DFT results

[GFN1-xTB (tight binding)] SnSi₁₃ (R3): mean atomic volume = 22 Å3/atom
[MACE-MPA-0 (machine-learned potential)] VNbC2 (R-3m): mean atomic volume = 10 Å3/atom
[DFT-PBE] Ba2SnTiO6 (P4/mmm): mean atomic volume = 14 Å3/atom
[MACE-MPA-0 (machine-learned potential)] LiNbO3 (Amm2): mean atomic volume = 13 Å3/atom; vs observed: LiNbO3 (R3c): volume 10.55 Å³/atom (diffraction)
[DFT-PBE] Fe₄Co₃Pd (Cmmm): mean atomic volume = 12 Å3/atom
[PET-OMat-S (machine-learned potential)] Sc₂BN₃ (P3m1): mean atomic volume = 12 Å3/atom
[SevenNet-0 (machine-learned potential)] LiGaHf₂O₆ (P4/mmm): mean atomic volume = 13 Å3/atom
[r2SCAN+D3(BJ)-ATM] In₆PAs₅ (P3m1): mean atomic volume = 28 Å3/atom
[PET-OMat-S (machine-learned potential)] Fe₂PdPt (P3m1): mean atomic volume = 14 Å3/atom
[DFT-PBE] ScAlBN₃ (P3m1): mean atomic volume = 10 Å3/atom
[PET-OMAD-S (machine-learned potential)] NbAs (niobium arsenide) (I4₁md): mean atomic volume = 17 Å3/atom; vs observed: volume 17.39 Å³/atom (diffraction)
[DFT-r2SCAN] NaLaSn₂O₆ (Fm3̄m), at 5 GPa: mean atomic volume = 13 Å3/atom
[PET-OMat-S (machine-learned potential)] Zr₃Al₃C₅ (P6₃/mmc), -3.6% biaxial strain in the (11-20) plane: mean atomic volume = 12 Å3/atom
[DFT (LDA)] ScInN₂ (P3m1), +2.4% biaxial strain in the (0001) plane: mean atomic volume = 14 Å3/atom
[DFT-PBEsol] NbRu₃O₈ (Cmmm), at 6 GPa: mean atomic volume = 10 Å3/atom
[DFT-PBEsol] HfZrGeSiO₈ (I4̄): mean atomic volume = 10 Å3/atom